Y3Cu2 [P63/m], +3% biaxial strain in the (11-20) plane / GGA-PBEsol / cell length c: 4.891 angstrom / ρ: 5.545 g/cm³ / average nearest-neighbour interatomic distance: 2.741 angstrom / shortest Y–neighbor distance in the first coordination shell: 2.802 angstrom / longest Y–neighbour distance in the first coordination sphere: 3.700 angstrom / lattice strain Δd/d0 of the (11-20) planes: -3.709 %
GaBN2 [P3m1] / AM05 (remark: without LO-TO splitting) / highest-frequency Γ mode without LO–TO splitting: 1064 cm-1
TaNbN2 [P3m1] / GGA-PBEsol / formation energy: -0.92 eV atom⁻¹
Pt2 S1 Se7 Ti2 [P3m1, trigonal] / GFN1-xTB (tight binding) (remark: doubtful: it relaxed to a cell whose proportions differ from the given one's by over 8%) / density of states within about 0.4 eV of the Fermi energy: 0.886 states/eV per atom
karrooite (magnesium dititanate), (100) plane strained biaxially by -2% / r²SCAN (remark: doubtful) / electron effective mass m*: 1.89 m0
Nb3 Se8 V1 [P3m1, trigonal] / HSEsol / calculated energy band gap: 0.00 eV
YSc2In3N6 [P3m1] / PET-MAD-S 1.6 (machine-learned potential) / atomic volume: 12.4 Å³ per atom
Ga5AlN6 [R3] / MACE-MPA-0 (machine-learned potential) (remark: without LO-TO splitting) / highest-frequency Γ mode without LO–TO splitting: 671 cm-1
In5As3Sb2 [Imm2] / SevenNet-0 (machine-learned potential) / B0: 39 GPa
S2 W1 Zr1 [Pmm2, orthorhombic], uniaxial strain ε = -3% along [010] / GFN1-xTB (tight binding) (remark: doubtful: it relaxed to a cell whose proportions differ from the given one's by over 8%) / atomic volume: 18.5 Å³ per atom
Mg1 O1 S1 Sr1 [R3m, rhombohedral], under an applied pressure of 8 GPa / GGA-PBE / volumetric strain: -9.150 %
Ta5N6 [P63/mcm], -0.5% uniaxial strain along [11-20] / PET-OMAD-S (machine-learned potential) / atomic volume: 10.8 Å³ per atom; vs observed: unstrained Ta5N6 (P63/mcm): volume = 10.92 Å³/atom (diffraction)
Mo1 Sn1 Te4 [P3m1, trigonal] / r2SCAN+rVV10 / formation energy: -0.02 eV atom⁻¹
In2 P2 Sb1 Sc1 [P-6m2, hexagonal] / LDA / formation energy: -0.02 eV atom⁻¹
Cd2 Mg1 O4 Zn1 [Cmc2_1, orthorhombic], biaxially strained by -3.6% in the (010) plane, cell otherwise fixed / CHGNet 0.3.0 (machine-learned potential) / total energy per atom referenced to zero strain: 26.77 meV/atom / direction-averaged in-plane stress σip (positive for tension): -8.710 GPa
C2 Si1 Zr1 [P6_3mc, hexagonal], uniaxial strain ε = -2.25% along [0001] / MACE-MPA-0 (machine-learned potential) / atomic volume: 13.2 Å³ per atom
Ge5 S2 Se1 Te2 [I4mm, tetragonal] / MACE-MPA-0 (machine-learned potential) / atomic volume: 24.2 Å³ per atom
Ge2 Pb1 Si1 [R3m, rhombohedral] / GGA-PBE (remark: doubtful: it includes the strain energy of another functional's geometry) / formation energy: 0.25 eV atom⁻¹
ordered Ge1.5Si1.5N4 [Pm, monoclinic], uniaxial strain ε = +0.75% along [100] / PET-OMAD-S+D3(BJ) (machine-learned potential) / atomic volume: 11.3 Å³ per atom
GeO2 [Pa-3] / GGA-PBE / lowest zone-centre optic mode frequency (negative when imaginary): 172.0 cm-1
Al2 Ga1 In1 Se6 [Cm, monoclinic] / r²SCAN / shortest Se–neighbor distance in the first coordination shell: 2.341 angstrom / longest Se–neighbour distance in the first coordination sphere: 2.656 angstrom
HfZrS4 [C2/m] / PBE+D3(BJ) (remark: doubtful) / electron effective mass m*: 0.56 m0
O1 Sn3 Zr5 [P6_3/mcm, hexagonal], under +2.25% shear between [0001] and [1-100] / PET-OMAD-S (machine-learned potential) / total energy per atom referenced to zero strain: 1.475 meV/atom / σ_shear: 1.215 GPa
MnP-type platinum silicide, (001) plane strained biaxially by -1.2% / GGA-PBEsol / atomic volume: 14.7 Å³ per atom; vs observed: unstrained PtSi (Pnma): volume = 14.79 Å³/atom (diffraction)